Calculated properties

According to r²SCAN+rVV10, InO (space group I4/mmm) has a calculated band gap of 1.12 eV.
According to HSE06 hybrid DFT, Na6MgCl8 (space group Fm-3m) has a calculated band gap of 6.66 eV.
According to G0W0 with spin-orbit coupling, hexagonal YGaO3 (space group P63cm) has a calculated band gap of 5.36 eV.
According to HSE06 hybrid DFT, orthorhombic CrO4V (space group Cmcm) has a calculated band gap of 3.73 eV. When it is measured, the optical gap is 2.62 eV (from a Tauc plot for direct transitions, at room temperature, by optical absorption, on a pressed polycrystalline pellet).
According to HSE06 hybrid DFT, AsKZn (space group P63/mmc) has a calculated band gap of 1.24 eV.
At the r2SCAN meta-GGA level, B2Ni2Th (space group I4/mmm) shows a calculated band gap of 0.00 eV.
At the r2SCAN meta-GGA level, TbZnSbO (space group P4/nmm) (remark: 4f levels left out) shows a calculated band gap of 0.54 eV.
According to HSE06 hybrid DFT, AgCdVO4 (space group Pnma) has a calculated band gap of 3.54 eV.
At the DD-r²SCANH level, CaFe2O4-type CaCo2O4 shows a calculated band gap of 3.26 eV.
At the HSE06 hybrid DFT level, CuLaSTe (space group P21/c) shows a calculated band gap of 1.05 eV.
According to r²SCAN0, double perovskite Ba2ErNbO6 (remark: 4f levels left out) has a calculated band gap of 5.67 eV.
At the HSE06 hybrid DFT level, monoclinic O3Sc2 shows a calculated band gap of 5.23 eV. In experiments on O3Sc2 (cubic, Ia-3), the band gap is 6.0 eV.